DFT results

We ran AM05 on ordered SrS₀.₅Te₀.₅ in No. 160 and found that its mean atomic volume is 31.7 A^3/atom.

When InCuSiS₄ in No. 82 (-1% biaxial strain in the (001) plane) is calculated with HSE06, the theoretical band gap is 2.84 eV.

We ran vdW-DF3-opt2 on InNiSb in F-43m and found that its elastic stiffness constant C44 is 28.23 GPa, its Voigt-Reuss-Hill Poisson ratio ν_VRH is 0.330, its polycrystalline longitudinal sound velocity is 4.034 km s⁻¹, its v_t (polycrystal) is 2.031 km s⁻¹ and its Debye temperature from elastic constants is 248.7 K.

We ran r²SCAN on Al₂CoFe in No. 225 (at 10 GPa) and found that its near-Fermi-level density of states (DOS, window half-width ≈ 0.2 eV) is 0.655 states/eV per atom, its avg. Fermi velocity v_F is 3.730 10⁵ m/s, its isotropic shear modulus μ (Hill approximation) is 160.8 GPa, its aggregate Young's modulus Y (VRH) is 394.3 GPa, its elastic stiffness constant C11 is 418.2 GPa and its elastic stiffness constant C12 is 151.2 GPa.

When Cu₃Pt in No. 221 (+1% uniaxial strain along [110]) is calculated with HSE06 (remark: without LO-TO splitting), the highest optical phonon frequency at Γ is 224 cm^-1.

When Ag₂LaSrP₂ in No. 164 is calculated with optPBE-vdW, the mean atomic volume is 23.4 A^3/atom.

We ran SCAN on KInS2 in R3m and found that its ΔE_f is -1.11 eV/atom.

When InFe₂Ti₃ in No. 123 is calculated with N12, the mean atomic volume is 14.6 A^3/atom.

We ran r2SCAN+rVV10 on Mg2ZnCu2O5 in Imm2 and found that its magnetization M is 0.20 Bohr magnetons per atom.

We ran r²SCAN on Ir₃AlTa in No. 63 and found that its softest optical mode frequency at q = 0 (negative if unstable) is 57.67 cm^-1.

When Cs₂P₂SO₅ in No. 44 (+2% biaxial strain in the (001) plane, other dimensions held) is calculated with r²SCAN (remark: without LO-TO splitting), the highest optical phonon frequency at Γ is 1253 cm^-1.

When Hg₅SSeTe₃ in No. 160 is calculated with PBEsol, the elastic stiffness constant C44 is 11.74 GPa, the Voigt-Reuss-Hill Poisson ratio ν_VRH is 0.366, the polycrystalline longitudinal sound velocity is 2.832 km s⁻¹, the v_t (polycrystal) is 1.303 km s⁻¹ and the Debye temperature from elastic constants is 138.5 K.

When AgAuS₄ in No. 13 is calculated with PBEsol, the ΔE_f is -0.06 eV/atom.

We ran PBEsol on Ta6GaSi in Pm-3 and found that its softest optical mode frequency at q = 0 (negative if unstable) is -39.31 cm^-1.

When V₄TaCN₄ in No. 156 is calculated with r²SCAN, the ΔE_f is -1.09 eV/atom.

When WP2 in Cmc21 (+2% biaxial strain in the (100) plane) is calculated with WC, the near-Fermi-level density of states (DOS, window half-width ≈ 0.2 eV) is 0.179 states/eV per atom.

When MgCd₃S₂Se₂ in No. 160 is calculated with HSE06, the theoretical lowest direct bandgap is 1.900 eV.

We ran WC on W₂Ni₂TiHf in No. 44 and found that its near-Fermi-level density of states (DOS, window half-width ≈ 0.2 eV) is 1.241 states/eV per atom.

When BiTi₃ in No. 223 is calculated with LDA, the near-Fermi-level density of states (DOS, window half-width ≈ 0.2 eV) is 1.738 states/eV per atom.

When TiSiO₄ in No. 30 is calculated with r²SCAN, the ΔE_f is -3.03 eV/atom.

When BaLa2ZrO6 in R3 is calculated with r²SCAN, the electron effective mass is 0.65 m_e.

We ran PET-OMat-S (machine-learned potential) on HgPd₅ in No. 65 (on the lattice of Pd5Zn) and found that its softest optical mode frequency at q = 0 (negative if unstable) is 112.2 cm^-1.

We ran r²SCAN on V2AlC MAX phase in P63/mmc (-1% biaxial strain in the (11-20) plane) and found that its cell length c is 12.98 Å, its ρ is 5.017 g/cm^3, its mean nearest-neighbour distance is 2.172 Å, its minimum first-shell distance around Al is 2.701 Å, its maximum distance from Al to its first-shell neighbors is 2.903 Å and its strain perpendicular to the (112̄0) plane is 0.574 %. As measured, unstrained V2AlC (MAX phase, P63/mmc) has a = 2.91, c = 13.1 Å (single crystal) and a density of 4.87 g/cm³ (single crystal, theoretical density from lattice constants).

When AlGa₂InN₂Sb₂ in No. 6 is calculated with PBEsol, the mean atomic volume is 19.8 A^3/atom.

We ran LDA on ordered CdAs₀.₇₅P₁.₂₅ in No. 3 and found that its bulk elastic modulus is 56 GPa.

When Sc2ZnSnO6 in R3 (+1% uniaxial strain along [0001]) is calculated with PBEsol, the theoretical band gap is 3.04 eV.

We ran HSE06 on W₂CSi in No. 25 and found that its bulk elastic modulus is 274 GPa.

We ran PBEsol on PdPtFe₂ in No. 123 (+2.4% biaxial strain in the (001) plane) and found that its near-Fermi-level density of states (DOS, window half-width ≈ 0.2 eV) is 0.716 states/eV per atom, its avg. Fermi velocity v_F is 4.187 10⁵ m/s, its near-E_F spin polarization is -55.57 %, its maximum local spin moment is 2.989 μ_B, its total energy per atom referenced to zero strain is 12.24 meV per atom and its half-trace of the in-plane stress tensor (compression negative) is 5.968 GPa.

When TaCu₃Se₂Te₂ in No. 35 is calculated with PET-OMAD-S (machine-learned potential), the isotropic shear modulus μ (Hill approximation) is 22.04 GPa, the aggregate Young's modulus Y (VRH) is 54.93 GPa, the Voigt-Reuss-Hill Poisson ratio ν_VRH is 0.246, the polycrystalline longitudinal sound velocity is 3.077 km s⁻¹, the v_t (polycrystal) is 1.785 km s⁻¹ and the Debye temperature from elastic constants is 205.8 K.

When hexagonal diamond Si in No. 194 (+2% biaxial strain in the (11-20) plane, other dimensions held) is calculated with LDA (remark: without LO-TO splitting), the highest optical phonon frequency at Γ is 491 cm^-1. As measured, unstrained Si (4-layer polytype, P63/mmc) has a highest zone-centre phonon of 516 cm⁻¹ (powder, Raman at room temperature).

We ran vdW-DF-cx on CuAuBa₂ in No. 225 (on the lattice of Ca2AuCu) (remark: without LO-TO splitting) and found that its highest optical phonon frequency at Γ is 161 cm^-1.

We ran TM on SnPbBi₂O₆ in No. 148 (remark: doubtful) and found that its directionally averaged hole effective mass (harmonic mean) is 1.173 m_e.